First-principles data

AM05 run on Rh finished: mean density of states in a window of roughly ±0.4 eV centred on EF = 1.422 states/eV per atom
HISS+SOC run on chalcopyrite Ga0.5Al0.5As(1 1 0) slab (I-42d, tetragonal), 14.0 Å film finished: theoretical smallest valence-to-conduction band gap at the same k-point = 2.269 eV
LDA run on ordered InP0.5Sb0.5(0 1 0) slab (Cm, monoclinic), 8.8 Å film finished: VBM depth below vacuum = 4.95 eV
r²SCAN run on RbCdIrCl6 (P312), neutral F interstitial, 27-atom cell finished: displacement d_max of the most displaced host atom = 2.639 Å
LDA run on ZnN6 (zinc nitride) (C2, monoclinic), C_N defect (site 6 of 8), 8.33% C finished: net spin magnetic moment per cell = 1 μB, largest atomic spin magnetic moment = 0.419 μB
r²SCAN run on Cu, Be_Cu defect, 3.7% Be (remark: doubtful) finished: mean density of states in a window of roughly ±0.4 eV centred on EF = 0.258 states/eV per atom
HSE03 run on ZrSe (zirconium selenide) (I41md, tetragonal) (remark: doubtful: the gap is so narrow that the bands may be crossed or inverted) finished: theoretical VBM–CBM gap = 0.12 eV
HSE06 run on PbSb2O6 (P-31m) finished: cell volume per atom = 14.8 A^3/atom; vs measured: volume 14.54 Å³/atom (diffraction)